Simulation summary

DFT-LDA predicts that AlBN₂ in Pmm2 (remark: doubtful) has a hole effective mass (harmonic mean over directions) of 1.078 m_e.
DFT (PBE) gives Li₄PH in I4₁/a a formation energy per atom of -0.5 eV/atom.
SevenNet-0 (machine-learned potential) gives AuInO₃ in C2/c a cell volume per atom of 14 Å³ per atom.
When SnO2 (P42/mnm) is measured, the volume is 11.97 Å³/atom (diffraction). rigid-ion Morse (force field) predicts that SnO₂ in Pbca has a cell volume per atom of 12 Å³ per atom.
DFT (PBE) gives cubic perovskite CsCdF3 in Pm-3m (+1.2% uniaxial strain along [001]) (remark: doubtful) a hole effective mass (harmonic mean over directions) of 1.119 m_e.
PET-OMat-S (machine-learned potential) predicts that ThCu₂Ge₂ in I4/mmm has a cell volume per atom of 18 Å³ per atom.
GW (G₀W₀@PBE) gives tetragonal SrC2 in I4/mmm (+3% uniaxial strain along [001]) a calculated direct gap Eg,dir of 4.371 eV.
PET-OMAD-S+D3(BJ) (machine-learned potential) predicts that HfTi₃O₈ in Pmmm (uniaxial [010] strain of -0.8%) has a cell volume per atom of 11 Å³ per atom.
DFT (PBEsol) gives Y₄PSe₃ in Pm-3m an electronic density of states near the Fermi level (within about 0.2 eV) of 0.373 states/eV per atom, a Voigt–Reuss–Hill shear modulus of 48.01 GPa, an isotropic Young's modulus in the Voigt–Reuss–Hill (VRH) scheme of 122.5 GPa, an elastic constant C11 of 224.6 GPa, an elastic constant C12 of 24.22 GPa and an elastic constant C44 of 27.89 GPa.
DFT (PBEsol) predicts that cotunnite-type BaH₂ (uniaxial [100] strain of -1.2%) has a total (electronic + ionic) dielectric constant of 11.
DFT (PBE) predicts that NbPO5 in Cc (on the lattice of NbSbO5) has a calculated direct gap Eg,dir of 2.753 eV.
DFT (PBEsol) gives SnPbTe₂ in R-3m a crystallographic density Dx of 7.479 g/cm^3, a nearest-neighbor distance averaged over all atoms of 3.166 Å, an a-axis lattice constant of 4.499 Å, a unit cell dimension c of 22.08 Å and a mean distance d_avg of the 6 nearest atoms from the Pb site of 3.219 Å.
DFT (PBE) predicts that Cs₂ZrF₄Cl₂ in P4/mmm has a softest optical mode frequency at q = 0 (negative if unstable) of -35.53 cm^-1.
r2SCAN meta-GGA predicts that CsMgBiH₆ in P3m1 has a cell volume per atom of 20 Å³ per atom.
LDA (VWN) predicts that LiMgSn in P6₃/mmc (keeping the LiHgSn lattice) (remark: doubtful) has an electronic density of states near the Fermi level (within about 0.2 eV) of 0.382 states/eV per atom.
DFT (PBE) gives Pd₃Co₅Si₈ in Cm a cell volume per atom of 13 Å³ per atom.